Simulation summary

Q: What does r²SCAN give for β-Mn2V2O7 (uniaxial strain ε = -1.5% along [100])?
A: The net magnetic moment is 0.91 μB/atom.

Q: What does r²SCAN give for InGaAlP3 in #156?
A: The volume is 22.1 Å³/atom.

Task: estimate the revPBE result for HfNiSi2 in P4/mmm.
Answer: volume 14.6 Å³/atom

Q: What does AM05 give for wurtzite GaN in P63mc (+2% biaxial strain in the (0001) plane, other dimensions held)?
A: The hole mass (harmonic mean over directions) is 0.348 m_e, the energy relative to the unstrained cell is 12.53 meV/atom and the mean in-plane stress, positive in tension is 8.156 GPa.
Experimentally, unstrained GaN (wurtzite, P63mc) has a hole mass of 0.8 m_e (approximate).

Q: What does SevenNet-0 (machine-learned potential) give for Ba2SnPbO6 in #123?
A: The bulk modulus is 112 GPa.

Q: What does PBEsol give for merenskyite (PdTe2) (+3.6% (0001) biaxial strain, out-of-plane dimension fixed) (remark: without LO-TO splitting)?
A: The highest zone-center phonon frequency is 165 cm-1.

Q: What does PBE give for Ag2ClBr in Imma (+3.6% biaxial strain in the (001) plane)?
A: The lattice constant a is 8.396 Å, the lattice constant b is 11.88 Å, the lattice constant c is 7.714 Å, the density is 5.715 g/cm³, the mean distance to the nearest neighbour is 2.839 Å and the shortest distance from Ag to its first shell of neighbours is 2.805 Å.

Q: What does r²SCAN give for TiVSi4 in Amm2?
A: The density of states within about 0.2 eV of the Fermi level is 0.434 states/eV per atom.

Q: What does LDA give for KNbS3 in #160?
A: The formation energy is -1.12 eV/atom.

Task: estimate the r²SCAN+D3(BJ) result for Rb4Au7Sn2 in #166.
Answer: density of states within about 0.4 eV of the Fermi level 0.247 states/eV per atom

Q: What does rev-vdW-DF2 give for VMoSe3Te in #156?
A: The volume is 21.4 Å³/atom.

Q: What does MACE-MPA-0 (machine-learned potential) give for Nb3Fe3Ga2C2 in #115?
A: The shear modulus (Hill average) is 70.86 GPa, the Young's modulus (Hill average) is 189.2 GPa, the elastic constant C11 is 321.1 GPa, the elastic constant C12 is 116.1 GPa, the elastic constant C13 is 131.1 GPa and the elastic constant C33 is 326.0 GPa.

Q: What does PBE give for Li2TaVO6 in #148 (in the unit cell of Li2TaPO6)?
A: The hole mass (harmonic mean over directions) is 0.650 m_e.

Q: What does SevenNet-0 (machine-learned potential) give for Ba3O2S in I4/mmm?
A: The lowest optical phonon at the zone centre (negative if imaginary) is -111.0 cm⁻¹.

Q: What does r²SCAN+rVV10 give for SiSbAsO7 in #173 (20 GPa)?
A: The mean electron effective mass is 0.47 m_e.

Q: What does PBEsol give for In6P3As2Sb in #156 (-1.5% (0001) biaxial strain)?
A: The strain normal to the (0001) plane is 0.948 %.

Q: What does SevenNet-0+D3(BJ) (machine-learned potential) give for hexagonal Gd2O3 in P-3m1 (+2.4% uniaxial strain along [0001])?
A: The volume is 14.3 Å³/atom.
As measured, unstrained Gd2O3 (Ia-3) has a volume of 15.70 Å³/atom (diffraction).

Task: estimate the HSE06@PBE result for gray Se.
Answer: calculated band gap 1.68 eV
In the lab, it shows a band gap of 1.87 eV (trigonal).

Q: What does r²SCAN give for SnSi5 in #156 (remark: doubtful: the gap is so narrow that the bands may be inverted)?
A: The mean electron effective mass is 0.28 m_e.

Task: estimate the WC result for SrCu2Al2O6 in #140.
Answer: formation energy -1.84 eV/atom

Q: What does RPBE give for SiC in #5?
A: The calculated band gap is 0.00 eV.
Experimentally, SiC (6H, P63mc) has a band gap of 2.9 eV.

Task: estimate the revPBE result for rutile SnO2 in P42/mnm (+0.75% uniaxial strain along [001]).
Answer: calculated band gap 0.00 eV
Experiment gives SnO2 (P42/mnm) a band gap of 3.6 eV (n-type).

Task: estimate the PBEsol result for ordered SnS1.75Se0.25 in #160 (uniaxial strain ε = -1.2% along [11-20]).
Answer: volume 23.4 Å³/atom

Q: What does LDA give for K2NiF4 in #139?
A: The volume is 13.8 Å³/atom.
When it is measured, the volume is 14.99 Å³/atom (diffraction).